Simulation summary

According to PW91, chalcopyrite AgInSe2 in I-42d has a volume of 28.9 Å³/atom. In the lab, it shows a volume of 27.00 Å³/atom (diffraction).
At the GGA-PBEsol level, Au3Bi in Pmmn shows a volume of 20.3 Å³/atom.
According to GGA-PBE, cubic perovskite lead metastannate has a volume of 13.9 Å³/atom. In the lab, PbSnO3 (Fd-3m) shows a volume of 15.39 Å³/atom (diffraction).
At the PET-MAD-S 1.6 (machine-learned potential) level, Pb6SeS2Te3 in No. 8 shows a volume of 31.5 Å³/atom.
At the GGA-PBE level, MnSnSb2O8 in No. 12 shows a volume of 14.6 Å³/atom.
According to GGA-PBE, Mg3SbAs in C2/m has a volume of 24.2 Å³/atom.
At the rVV10 level, PbGeSe2 in No. 31 shows a volume of 27.9 Å³/atom.
At the GGA-PBEsol level, ordered In0.75Ga0.25Te in No. 121 shows a volume of 29.6 Å³/atom.
According to GGA-PBEsol, hexagonal-diamond Ge in P63/mmc has a volume of 22.9 Å³/atom. Measurements on Ge (Fd-3m) find a volume of 22.64 Å³/atom (298 K, diffraction).
According to DFT-LDA, Si4Ge3C in No. 215 has a volume of 17.4 Å³/atom.
According to MACE-MPA-0 (machine-learned potential), NiCu2 in No. 69 has a volume of 11.6 Å³/atom.
According to EAM (force field), Ag3Pt in Pm-3m has a volume of 15.9 Å³/atom.